NaBiO3 [R3c], started as Cc by SevenNet-0 (machine-learned potential) → V/N 13.9 Å3/atom [experimental value: NaBiO3 (R-3): volume = 14.31 Å³/atom (diffraction)]
trigonal Hg2AsCl [P3m1, trigonal] by TPSS → near-Fermi-level density of states (DOS, window half-width ≈ 0.2 eV) 0.267 states/eV per atom, Fermi velocity averaged over the Fermi surface 6.889 10⁵ m/s
scheelite-type MoCaO4 [I41/a, tetragonal], (001) biaxial strain, ε = -1% by DFT-r2SCAN → V/N 12.8 Å3/atom [experimental value: unstrained MoCaO4 (I41/a): volume = 12.99 Å³/atom (298 K, diffraction)]
tetragonal ThSbTe [P4/nmm, tetragonal] by SevenNet-0 (machine-learned potential) → Voigt–Reuss–Hill shear modulus 20.41 GPa, Young's modulus E in the Hill approximation 55.35 GPa, C11 81.48 GPa, C12 61.43 GPa, C13 47.79 GPa, C33 98.42 GPa
CsAu3Se2 [P-3m1], -0.75% biaxial strain in the (10-10) plane by MACE-MPA-0+D3(BJ) (machine-learned potential) → V/N 29.2 Å3/atom [experimental value: unstrained CsAu3Se2 (P-3m1): volume = 29.64 Å³/atom (diffraction)]
orthorhombic ordered Hf0.25Zr0.5Ti0.25O2 [Pmm2, orthorhombic] by DFT-PBEsol → computed VBM–CBM gap 2.30 eV
B2 AgSc [Pm-3m, cubic] by PET-OMat-S (machine-learned potential) → V/N 20.3 Å3/atom [experimental value: volume = 19.86 Å³/atom (diffraction)]
tetragonal ordered Sn0.2Si0.8C [I-4m2, tetragonal] by DFT-PBE → computed VBM–CBM gap 1.14 eV
rhombohedral AlScLa2O6 [R-3, rhombohedral], (0001) biaxial strain, ε = -1.6% by DFT-PBEsol → lowest q = 0 optical phonon frequency ν_opt (minus sign if imaginary) -69.22 cm⁻¹, orientationally averaged electronic relative permittivity εr,∞ 4.996, directionally averaged long-wavelength refractive index 2.235, birefringence Δn (ne − no) -0.057
trigonal Sn3Ge2C [P3m1, trigonal], (0001) biaxial strain, ε = -2.4% by rev-vdW-DF2 → lattice strain Δd/d0 of the (0001) planes 0.644 %
tetragonal ordered Cd0.5Hg0.5Se [P-4m2, tetragonal] by DFT-HSE06 → computed Eg^dir 0.565 eV
monoclinic ordered Zr0.25Ti0.75GeSi [C2, monoclinic], [001] axis strained uniaxially by +0.5% by PET-MAD-S 1.6 (machine-learned potential) → V/N 15.6 Å3/atom